Computed values

PET-OMAD-S (machine-learned potential) predicts that As4 Cd2 Si1 Sn1 (Ama2) has an isotropic shear modulus μ (Hill approximation) of 23.69 GPa, an isotropic Young's modulus in the Voigt–Reuss–Hill (VRH) scheme of 62.37 GPa, a highest Γ-point phonon frequency of the simulation cell of 416.4 cm^-1, an energy relative to the I-4 ordering of 28.48 meV per atom, a Poisson's ratio (Voigt–Reuss–Hill average) of 0.317 and a longitudinal wave speed cL in a polycrystal of 4.053 km s⁻¹.

LDA predicts that S1 Se3 Ti2 (Pm) has a near-Fermi-level density of states (DOS, window half-width ≈ 0.2 eV) of 0.267 states/eV per atom.

r2SCAN gives Co1 Pd3 Pt1 Ru5 (Pmm2) (remark: doubtful) a magnetic moment of 0.3 μB per atom.

DD-PBE0 predicts that silicon(IV) oxide (SiO2) (I41/amd) has a calculated minimum direct band gap of 10.92 eV. Measurements on SiO2 (P42/mnm) find an optical gap of 8.75 eV (single crystal, 290 K, optical absorption threshold).